{"compound": "Sr2ZrPbO6", "space_group": "P4/mmm", "method": "MACE-MPA-0 (machine-learned potential)", "volume per atom [Å3/atom]": 15.2}
{"compound": "BiCrNi2O6", "space_group": "No. 40", "method": "PBE+U", "volume per atom [Å3/atom]": 13.2}
{"compound": "Hf3O8Ti", "space_group": "No. 71", "system": "[100] axis strained uniaxially by +3%", "method": "PBEsol", "volume per atom [Å3/atom]": 12.0}
{"compound": "zinc silicon nitride", "space_group": "No. 156", "system": "(0001)-plane biaxial strain: +2.25%", "method": "PBE+D3", "volume per atom [Å3/atom]": 11.0}
{"compound": "Mo2N3Ti", "space_group": "No. 164", "method": "PBE", "volume per atom [Å3/atom]": 9.9}
{"compound": "Cu2FeSnSe4", "space_group": "Fmm2", "system": "-2.4% biaxial strain in the (100) plane", "method": "PBE", "volume per atom [Å3/atom]": 22.9}
{"compound": "Hf4TiC2N3", "space_group": "R3m", "system": "+0.75% uniaxial strain along [0001]", "method": "PBEsol", "volume per atom [Å3/atom]": 11.4}
{"compound": "tetragonal lead(II) titanate", "system": "(110)-plane biaxial strain: -2%", "experimental value": "unstrained PbTiO3 (P4mm): volume = 12.68 Å³/atom (298 K, diffraction)", "method": "PBE", "remark": "doubtful: it relaxed to a cell whose proportions differ from the given one's by over 8%", "volume per atom [Å3/atom]": 13.6}
{"compound": "MoN4Zr3", "space_group": "No. 65", "system": "pressure: 6 GPa", "method": "MACE-MPA-0 (machine-learned potential)", "volume per atom [Å3/atom]": 11.5}
{"compound": "Ga8Se5S3", "space_group": "Cm", "system": "-3.6% biaxial strain in the (100) plane", "method": "SevenNet-l3i5+D3(BJ) (machine-learned potential)", "volume per atom [Å3/atom]": 22.2}
{"compound": "B1 lanthanum monoarsenide", "system": "[110] axis strained uniaxially by +0.5%", "experimental value": "unstrained LaAs (Fm-3m): volume = 29.09 Å³/atom (diffraction)", "method": "MACE-MPA-0 (machine-learned potential)", "volume per atom [Å3/atom]": 29.9}
{"compound": "Cd3Cu3P4", "space_group": "No. 111", "system": "pressure: 8 GPa", "method": "PBE", "volume per atom [Å3/atom]": 18.1}